Computed values

CoNi (Pmma) was studied in LDA, where its total magnetic moment per atom equals 1.15 μB/atom. Experiment gives CoNi (alloy, Fm-3m) a saturation moment per atom of 1.235 μB (magnetic induction).
MgLa<sub>3</sub>Ru (Pm-3m) (+1% (001) biaxial strain) was studied in PBEsol, where its calculated band-gap energy equals 0.00 eV.